formula	symmetry	case	theory	remark	result	observed
GaInN4Sc2	P-42m	-	HSE06	-	calculated bandgap energy 2.62 eV	-
Bi2O2Te	I4/mmm	on the lattice of Bi2O2Se	GGA-PBE	without LO-TO splitting	highest-frequency Γ mode without LO–TO splitting 432 cm⁻¹	-
MoN2V	P4/mmm	fixed ZrVN2 cell	GGA-PBEsol	-	average DOS within approximately ±0.2 eV of the Fermi level 0.931 states/eV per atom; average band velocity magnitude at EF 3.295 10⁵ m/s	-
Ag2NaNbS4	I-42m	-	RPBE	doubtful: it includes the strain energy of another functional's geometry	E_f -0.62 eV/atom	-
Hf3ZrO8	Pmm2	+2.25% biaxial strain in the (100) plane	PBE0@PBE	-	calculated minimum direct band gap 7.090 eV	-
SSeSn	-	2D sheet, isotropic in-plane strain of -0.8%	r2SCAN+rVV10	doubtful	valence band maximum below the vacuum level 6.49 eV	-
Fe7NiPt8	Cmmm	-	LDA	-	magnetic moment per atom 1.41 μ_B/atom	-
tetragonal perovskite O3SnSr	-	(100) plane strained biaxially by -3%	rigid-ion Morse (force field)	-	strain energy 24.86 meV/atom; mean in-plane stress σ∥ (positive = tensile) -10.39 GPa	-
Al4NiRu	I4/mmm	(001) plane strained biaxially by -1%	GGA-PBEsol	-	calculated bandgap energy 0.00 eV	-
CaO8Zr4	R-3m	-	GGA-PBEsol	-	mass per unit volume 4.498 g/cc; average nearest-neighbor distance ⟨dNN⟩ 2.150 Å; length of lattice vector a 6.375 Å; lattice parameter c 16.77 Å; average nearest-neighbor distance at the 6-coordinate Zr site 2.150 Å	-
rock-salt NSc	Fm-3m	-	AM05	-	volume per atom 11.2 Å³ per atom	volume 10.94 Å³/atom (diffraction)
antifluorite Li2Se	-	-	PET-OMAD-S (machine-learned potential)	-	volume per atom 17.5 Å³ per atom	volume 18.05 Å³/atom (diffraction)
Cd2Mg5O7	I4/mmm	fixed Mg5Zn2O7 cell	GGA-PBE	-	average nearest-neighbor distance ⟨dNN⟩ 2.045 Å; average nearest-neighbor distance at the 6-coordinate Cd site 2.181 Å	-
rock-salt SSn	Fm-3m	-	GGA-PBEsol	-	maximum zone-centre vibrational frequency of the computational cell 221.1 cm⁻¹	-
Ir2NbO8Ti	Cmmm	-	MACE-MPA-0 (machine-learned potential)	without LO-TO splitting	highest-frequency Γ mode without LO–TO splitting 682 cm⁻¹	-
rock-salt CZr	-	-	GGA-PBE	-	C44 153.6 GPa	C44 159.3 GPa (cubic, single crystal, 298 K)